We ran LDA on CaO and found that its volume is 13.1 Å³ per atom. In experiments on it, the volume is 13.94 Å³/atom (298 K, diffraction).

When zinc-blende CdSe [F-43m, cubic] is calculated with SCAN, the formation energy is -0.69 eV per atom. As measured, CdSe (P63mc) has a formation enthalpy of -140 kJ/mol (298 K, thermochemical tables).

When 3C-SiC [F-43m] (-1% uniaxial strain along [001]) is calculated with HSE06, the calculated band gap is 2.18 eV. Experimentally, unstrained SiC (β (cubic, diamond-type), F-43m) has a band gap of 2.2 eV.

We ran PET-OMAD-S (machine-learned potential) on ordered Hg0.5Zn0.5Se0.5Te0.5 [R3m, rhombohedral] and found that its shear modulus (Hill average) is 15.99 GPa, its Young's modulus (Hill average) is 43.11 GPa, its elastic constant C11 is 68.06 GPa, its elastic constant C12 is 32.94 GPa, its elastic constant C13 is 34.43 GPa and its elastic constant C33 is 89.64 GPa.